compound	space group	case	lab value	functional	remark	result
PdB₂SiO₆	R3̄, rhombohedral	-	-	RPA@r²SCAN	doubtful: a missing or small moment may come from starting with too little spin, or none	enthalpy of formation -2.1 eV per atom
Li₃Ge	Fm3̄m, cubic	-	-	HSE03	-	theoretical VBM–CBM gap 0.0 eV
Ba2IrO4	I4/mmm	-1% biaxial strain in the (001) plane	Ba2IrO4 (I4/mmm): band gap 0.11 eV (film, 295 K, optical absorption edge)	rev-vdW-DF2	-	theoretical VBM–CBM gap 0.0 eV
MnPd₆Au₂	C2/m, monoclinic	-	-	DFT (LDA)	-	electronic density of states near the Fermi level (within about 0.2 eV) 0.910 states/eV per atom; spin polarization near E_F 5.26 %; maximum spin magnetic moment on a single atom 3.814 μ_B